Simulation summary

InRbTe$_{2}$ [#140]; GGA-PBE (remark: without LO-TO splitting); top zone-centre optical mode 176 cm-1
Cs$_{2}$F$_{2}$GaH$_{4}$Li [#12], -2% uniaxial strain along [001]; GGA-PBEsol; longest H bond length in the first coordination shell 1.721 Å; average Poisson strain 0.183 %
orthorhombic tridymite (silica) [#20], +1% biaxial strain in the (100) plane; GGA-PBE; lattice parameter along the a axis 5.076 Å; b 9.012 Å; lattice parameter c 8.470 Å; density ρ 2.060 g cm⁻³; average nearest-neighbor distance 1.622 Å; minimum distance from Si to its nearest neighbors 1.618 Å [lab value: SiO2 (C2221): a = 5.034, b = 8.755, c = 8.212 Å (diffraction, on the paper's own axes); unstrained SiO2 (α-tridymite, C2221): density = 2.26 g/cm³ (natural mineral)]
Ga$_{3}$N$_{4}$Sc [#221], +1% biaxial strain in the (110) plane; GGA-PBE; theoretical E$_{g}$ 0.0 eV
LaMnPS [P4/nmm], at 8 GPa; PW91; magnetic moment 0.4 μB/atom
O$_{3}$PdSSc$_{2}$ [#187], on the lattice of Sc2CuO3S; GGA-PBEsol; average nearest-neighbor distance 2.066 Å; ⟨d$_{NN}$⟩ (Pd site, 3-fold coordination) 1.897 Å
VTaSi2 [R-3m]; MACE-MPA-0 (machine-learned potential); frequency of the lowest Γ-point optical mode (negative values denote imaginary frequencies) 149.2 cm-1
HfN$_{2}$Zr [#166]; WC; near-Fermi-level density of states (DOS, window half-width ≈ 0.2 eV) 0.317 states/eV per atom; average Fermi velocity 8.680 10⁵ m/s
AgLi$_{5}$O$_{2}$S [#123], +1.5% uniaxial strain along [100], other dimensions held; MACE-MPA-0 (machine-learned potential); E$_{strain}$ 0.891 meV atom⁻¹; uniaxial stress (tension positive) 1.350 GPa
Ag$_{2}$SeTe [#166]; r²SCAN; theoretical E$_{g}$ 0.0 eV
Co$_{4}$Pd [#139]; MACE-MPA-0 (machine-learned potential); C$_{44}$ 124.3 GPa; polycrystalline Poisson's ratio ν (Hill average) 0.292; isotropic aggregate V$_{P}$ 5.756 km s⁻¹; aggregate shear-wave velocity V$_{S}$ 3.122 km s⁻¹; θ$_{D}$ from elastic constants 454.2 K
Sn4Se3Te [Pm]; r2SCAN+rVV10; harmonic mean of the directional hole effective masses 0.329 m_e
NaAgO [I4/mmm], -2% uniaxial strain along [001]; HSE06@PBE; theoretical E$_{g}$ 2.3 eV
Ge3Si3N8 [P-6], -1.5% biaxial strain in the (0001) plane; PET-OMat-S+D3(BJ) (machine-learned potential); V/N 11 Å³/atom
Co$_{6}$FePt [#123]; MACE-MPA-0 (machine-learned potential); heat of formation 0.0 eV per atom
MgS$_{5}$Zn$_{4}$ [#160], +1.5% biaxial strain in the (0001) plane, other dimensions held; GGA-PBE; average nearest-neighbor distance 2.383 Å; minimum distance from Mg to its nearest neighbors 2.435 Å; longest Mg bond length in the first coordination shell 2.485 Å